Simulation summary

Compound	Space group	Theory	Result	measured
NiFeAl2S5	C2, monoclinic	r2SCAN+rVV10	theoretical smallest valence-to-conduction band separation at the same k-point 0.34 eV	-
Ge2S3F2	C222_1, orthorhombic	r2SCAN+rVV10	volume per atom 20.3 Å3/atom	-
VMoS4F	P-1, triclinic	r2SCAN+rVV10	maximum on-site magnetic moment 1.54 μB; magnetisation μ_0M 0.00 T; abs((N_↑ − N_↓)/(N_↑ + N_↓)) at E_F 0.00 %; energy advantage of parallel spin alignment over the best alternative arrangement -6 meV per magnetic atom	-
TiO2	P-3m1	r2SCAN+U	volume per atom 12.2 Å3/atom	TiO2 (P42/mnm): volume = 10.39 Å³/atom (300 K, diffraction)